1. Ta-Nb-W-Co compound Ta₃NbW₂Co₂ (space group Pmm2): r2SCAN (remark: doubtful: a missing or small moment may come from starting with too little spin, or none) V/N 15.5 Å3/atom
2. Li₂CrBr₄ (lithium chromium bromide) (space group C2/m): r2SCAN direction-averaged hole mass mh (harmonic mean) 3.202 m₀, largest local magnetic moment (spin contribution) 3.784 Bohr magnetons
3. BaIrPtO₆ (barium iridium platinum oxide) (space group P312): OFR2 V/N 15.2 Å3/atom
4. Hf₃Ta₂WN₆ (hafnium tantalum tungsten nitride) (space group P3m1): r2SCAN formation energy -1.37 eV atom⁻¹
5. CrIr5 (space group P-62m): PBEsol density of states within about 0.2 eV of the Fermi energy 0.805 states/eV per atom
6. LiICl2 (space group P63/mmc), at 1 GPa: r2SCAN V/N 25.8 Å3/atom
7. Ru7RhNi2 (space group P3m1): r2SCAN formation energy 0.08 eV atom⁻¹
8. Hf-Pd-Ag compound HfPdAg (space group I4mm), [110] axis strained by +1%, remaining dimensions unchanged: vdW-DF2 density of states within about 0.2 eV of the Fermi energy 0.464 states/eV per atom, mean Fermi speed 4.761 10⁵ m/s, strain energy 1.353 meV atom⁻¹, uniaxial stress (+ tensile, − compressive) 2.127 GPa
9. Ti3Te4 (space group R-3), -2% biaxial strain in the (0001) plane: r2SCAN out-of-plane strain normal to (0001) 2.349 %
10. Pd₂Si (palladium silicide) (space group P6₃/mmc): SevenNet-l3i5 (machine-learned potential) V/N 14.5 Å3/atom; vs measured: Pd2Si (P-62m): volume = 13.94 Å³/atom (diffraction)
11. carbon dioxide-III, at 8 gigapascals: HISS electron band mass 1.03 m₀
12. Sr-Ni-Mg-Zn compound Sr₂Ni₄Mg₃Zn₃ (space group P6/mmm): r2SCAN V/N 18.5 Å3/atom